Calculated properties

CuSbS2 (Pnma), at 3 GPa
functional: DFT-PBEsol
cell volume per atom: 19.2 Å³/atom
experiment: CuSbS2 (Pnma) at ambient pressure: volume 20.69 Å³/atom (diffraction)